Simulation summary

Task: estimate the MACE-MPA-0 (machine-learned potential) result for HfTiTa2Si8 (No. 8).
Answer: transverse elastic wave velocity in the polycrystal 3.784 km/s and Debye characteristic temperature from elastic data 507.4 K

Q: What does SevenNet-0 (machine-learned potential) give for MgCdSn2O6 (R3)?
A: The transverse elastic wave velocity in the polycrystal is 2.976 km/s and the Debye characteristic temperature from elastic data is 427.4 K.

Task: estimate the SevenNet-0 (machine-learned potential) result for InAlGa2O6 (Cm).
Answer: transverse elastic wave velocity in the polycrystal 3.237 km/s and Debye characteristic temperature from elastic data 479.0 K

Task: estimate the PBEsol result for AgBi2S3Br (No. 11).
Answer: transverse elastic wave velocity in the polycrystal 1.641 km/s and Debye characteristic temperature from elastic data 192.4 K

Task: estimate the PBEsol result for MgTiO3 (No. 12).
Answer: transverse elastic wave velocity in the polycrystal 4.220 km/s and Debye characteristic temperature from elastic data 643.7 K
When MgTiO3 (R-3) is measured, the Debye temperature is 687 K (from elastic constants, from the density and sound velocities measured by Liebermann). When MgTiO3 (ilmenite structure, R-3) is measured, the transverse speed of sound is 4.49 km/s (polycrystal).

Q: What does MACE-MPA-0 (machine-learned potential) give for Cd2ZrTiO6 (R3)?
A: The transverse elastic wave velocity in the polycrystal is 2.543 km/s and the Debye characteristic temperature from elastic data is 358.2 K.

Task: estimate the r²SCAN result for In3GaP2As2 (No. 6).
Answer: transverse elastic wave velocity in the polycrystal 2.603 km/s and Debye characteristic temperature from elastic data 292.9 K

Q: What does PET-OMAD-S (machine-learned potential) give for K4Na4SiGe3As8 (C2)?
A: The transverse elastic wave velocity in the polycrystal is 1.511 km/s and the Debye characteristic temperature from elastic data is 167.5 K.